Computed values

| compound | space group | case | theory | result | lab value |
|---|---|---|---|---|---|
| tetragonal LaBiAl2O6 | P4/mmm, tetragonal | - | PBEsol | lowest zone-center optical phonon frequency (negative if imaginary) -126.5 cm^-1 | - |
| 2H-SnS2 | P-3m1 | -0.5% uniaxial strain along [1-100] | PBE+D3(BJ) | lowest zone-center optical phonon frequency (negative if imaginary) 198.8 cm^-1 | - |
| monoclinic AgAlB4C4 | P2/m, monoclinic | - | PET-MAD-S 1.6 (machine-learned potential) | lowest zone-center optical phonon frequency (negative if imaginary) 47.20 cm^-1 | - |
| orthorhombic InAlPSb | Pmm2, orthorhombic | under +4.5% shear between [010] and [100] | MACE-MPA-0 (machine-learned potential) | lowest zone-center optical phonon frequency (negative if imaginary) 66.02 cm^-1 | - |
| tantalum disulfide | - | 2D sheet, isotropic in-plane strain of +0.8% | BLYP | lowest zone-center optical phonon frequency (negative if imaginary) 160.8 cm^-1 | - |
| orthorhombic In3P2As | Imm2, orthorhombic | - | PBEsol | lowest zone-center optical phonon frequency (negative if imaginary) 55.30 cm^-1 | - |
| tetragonal lithium thiophosphate | I-42m, tetragonal | under 2.5 GPa | r²SCAN | lowest zone-center optical phonon frequency (negative if imaginary) 99.38 cm^-1 | - |
| Al4SbP3 | P-43m | - | r²SCAN | lowest zone-center optical phonon frequency (negative if imaginary) 109.9 cm^-1 | - |
| rutile tin dioxide | - | +1% equibiaxial strain in (001) | PBEsol | lowest zone-center optical phonon frequency (negative if imaginary) 112.7 cm^-1 | - |
| tetragonal lutetium tantalate | P-4m2, tetragonal | under 15 GPa | PBE | lowest zone-center optical phonon frequency (negative if imaginary) -119.8 cm^-1; mean high-frequency relative permittivity 5.953; isotropically averaged refractive index n(λ → ∞) 2.440; n_e − n_o -0.235 | LuTaO4 (M'-type fergusonite, P2/a, P2/c) at ambient pressure: electronic permittivity = 4.18 (ceramic, 300 K, infrared reflectivity fit) |
| ZrRh3 | Pm-3m | on the lattice of VRh3 | PBEsol | lowest zone-center optical phonon frequency (negative if imaginary) 203.9 cm^-1 | - |
| Sc4InAlN6 | C2/m | - | PBE | lowest zone-center optical phonon frequency (negative if imaginary) 126.2 cm^-1 | - |